Simulation summary

Crystal  Symmetry  System  experimental value  Functional  Remark  Volume [Å³ per atom]
alpha-Sn  Fd-3m  -  volume = 34.19 Å³/atom (diffraction)  HSE06 hybrid DFT  -  35.2
double perovskite Ba2MnWO6  Fm-3m  -  -  HSE06 hybrid DFT  not the ground state  13.8
ordered Hf0.5Ti0.5SeTe  P3m1  biaxially strained by -2% in the (0001) plane  -  r2SCAN+rVV10  -  25.8
Al3In3Sb2As4  P3m1  under 4 GPa  -  PET-OMAD-S+D3(BJ) (machine-learned potential)  -  25.2
In2SbTe  P4/mmm  -  -  WC  -  28.7
Sn2AuNi  P-3m1  -  -  PET-OMat-S (machine-learned potential)  -  20.2
BaHfSb2  C2/m  -  -  optPBE-vdW  -  32.7
CrNb6  C2/m  -  -  DFT (PBEsol)  -  16.6
Zn2Au2LaMg  P-3m1  -  -  DFT-LDA  -  19.3
Ni2CrIn3O6  C2/m  -  -  r2SCAN+rVV10  -  12.2
CdFr2H4  I4/mmm  -  -  DFT (PBEsol)  -  20.3
RbTaF3  Pm-3m  -0.75% biaxial strain in the (001) plane  -  DFT (PBEsol)  -  15.7
RhRbS2  P-3m1  -  -  PET-OMAD-S (machine-learned potential)  -  20.8
ordered Mg0.25Hg0.75S0.5Se0.5  R-3m  -  -  DFT (PBEsol)  -  20.9
In2Te3  R-3c  -  In2Te3 (F-43m): volume = 35.18 Å³/atom (diffraction)  DFT (PBEsol)  -  31.9
ordered ZnSi0.5Ge0.5P0.5As1.5  P1  -  -  r2SCAN meta-GGA  -  21.3
MoSTe  Cm  uniaxial strain ∥ [010]: -3%  -  PET-OMat-S+D3(BJ) (machine-learned potential)  -  20.7
AlAgMg2Se4  I-42m  -  -  TPSS  -  25.9
ZrTl2F6  P-3m1  under 2.5 GPa  -  r2SCAN meta-GGA  -  16.2
Pt2Si  Immm  -  Pt2Si (I4/mmm): volume = 15.49 Å³/atom (diffraction)  HSE06 hybrid DFT  -  14.3
ordered Ga0.75Al0.25P  R3m  uniaxial strain ∥ [0001]: -1.6%  -  PET-MAD-S 1.6 (machine-learned potential)  -  20.1
ordered Sn0.125Si0.875  Pmm2  under 1 GPa  -  r2SCAN meta-GGA  -  21.4
ZnCuLaMg  F-43m  -  -  rev-vdW-DF2  -  21.5
V2HfBaO8  P-3m1  -  -  r2SCAN meta-GGA  -  16.6